At the LDA level, NaMoS3 (space group Pm-3m, #221) (1.5 GPa) (remark: without LO-TO splitting) shows an ω<sub>max</sub>(Γ) of 390 1/cm.
At the LDA level, ordered Hf<sub>0.5</sub>Zr<sub>0.5</sub> (space group P-6m2) (-4.5% (0001) biaxial strain, out-of-plane dimension fixed) shows a density of states within about 0.2 eV of the Fermi energy of 1.036 states/eV per atom and a mean Fermi speed of 3.241 10⁵ m/s.
According to r²SCAN, anatase-type SnO<sub>2</sub> (space group I4<sub>1</sub>/amd) (biaxially strained by -1.2% in the (001) plane) has a static dielectric constant ε<sub>0</sub> of 9. When unstrained SnO2 (P42/mnm) is measured, the static permittivity is 9 (ceramic).
According to PW91, Na<sub>3</sub>As (space group P6<sub>3</sub>/mmc) has a calculated E<sub>gap</sub> of 0.2 eV.
At the PBEsol level, Cu2GaAlO4 (space group P-3m1) (remark: doubtful: it includes the strain energy of another functional's geometry) shows a ΔH<sub>f</sub> of -1.7 eV/atom.
According to PBE, ordered Cs<sub>0.6</sub>K<sub>0.4</sub>Cl (space group P4/mmm) has an electron effective mass of 0.38 m_0.
According to r²SCAN, fluorite-type MgF<sub>2</sub> (space group Fm-3m) (under an applied pressure of 16 GPa) has a cell volume per atom of 9 Å³/atom. Experimentally, MgF2 (P42/mnm) at ambient pressure has a volume of 10.87 Å³/atom (diffraction).
At the PBE level, zinc-blende SiGe (space group F-43m) (+3.6% biaxial strain in the (110) plane) shows a wavenumber of the lowest-lying optical phonon at the Brillouin zone centre (negative if imaginary) of 365.7 1/cm.
According to PET-OMat-S (machine-learned potential), In3ScN4 (space group Pm) (on the lattice of In3AlN4) has a G<sub>VRH</sub> of 47.72 GPa, a Hill Young's modulus E<sub>H</sub> of 131.0 GPa, a ν<sub>VRH</sub> of 0.372, an aggregate compressional wave velocity V<sub>P</sub> of 6.083 km s⁻¹, a v<sub>t</sub> (polycrystal) of 2.742 km s⁻¹ and a Debye temperature from elastic wave velocities of 377.0 K.
At the HSE06@PBE level, PbBeSSe (space group P6<sub>3</sub>mc) shows a calculated min. direct gap of 2.327 eV.
According to LDA, ordered W<sub>0.125</sub>Mo<sub>0.875</sub>N (space group P3m1) (biaxially strained by +0.5% in the (0001) plane) has a calculated E<sub>gap</sub> of 0.0 eV.
According to SCAN, CoCuAl<sub>2</sub> (space group Fm-3m) (fixed RhCuAl<sub>2</sub> cell) has a density of states within about 0.2 eV of the Fermi energy of 0.498 states/eV per atom, a mean Fermi speed of 3.941 10⁵ m/s, a spin polarization near E<sub>F</sub> of -63.17 % and a largest atomic spin magnetic moment of 1.276 Bohr magnetons.
According to revPBE+D3, alpha-quartz GeO<sub>2</sub> has a calculated min. direct gap of 3.019 eV. When it is measured, the band gap is 6.6 eV (hexagonal, quartz type).
At the PBE level, CsLuMn<sub>2</sub>O<sub>6</sub> (space group P-6m2) (under an applied pressure of 1.5 GPa) shows a change in cell volume of -1.729 %.
At the WC level, simple cubic Sb shows a cell volume per atom of 29 Å³/atom. Experimentally, Sb (Pm-3m) has a volume of 31.55 Å³/atom (diffraction).
At the PBE+D3(BJ) level, AlB<sub>3</sub>N<sub>4</sub> (space group Pmm2) shows a calculated E<sub>gap</sub> of 2.4 eV.
According to LAK, MnRuAs (space group P-62m) has a cell volume per atom of 15 Å³/atom. Experimentally, it has a volume of 14.76 Å³/atom (diffraction).
At the PW91 level, antiperovskite Ni<sub>3</sub>GaC (remark: doubtful: it includes the strain energy of another functional's geometry) shows a ΔH<sub>f</sub> of -0.1 eV/atom.
According to PBE, ordered Hf<sub>0.25</sub>Zr<sub>0.25</sub>Ti<sub>0.5</sub>O<sub>2</sub> (space group I-4) (biaxially strained by -2.4% in the (001) plane) has an average of the two in-plane principal stresses (tension taken as positive) of -11.63 GPa.
At the MACE-MPA-0 (machine-learned potential) level, CoRuAl2 (space group P4/mmm) (+1.5% uniaxial strain along [001]) shows a wavenumber of the lowest-lying optical phonon at the Brillouin zone centre (negative if imaginary) of 162.1 1/cm.
At the r²SCAN level, HfTi2TaO8 (space group Imm2) shows a ΔH<sub>f</sub> of -3.4 eV/atom.
At the PBEsol level, alpha-MnTe (space group P6<sub>3</sub>/mmc) (biaxially strained by -3% in the (0001) plane) shows a mean Fermi speed of 3.489 10⁵ m/s and a largest atomic spin magnetic moment of 3.942 Bohr magnetons. In experiments on unstrained MnTe (hexagonal NiAs type, P63/mmc), the ordered moment is 4.8 μB (for Mn, neutron diffraction).
At the PBE level, Mn<sub>2</sub>AuAl (space group Pmmm) (biaxially strained by +1.5% in the (001) plane) shows a calculated E<sub>gap</sub> of 0.0 eV.
According to LDA, SiZr<sub>5</sub>N<sub>6</sub> (space group C2/m) has a ΔH<sub>f</sub> of -2.1 eV/atom.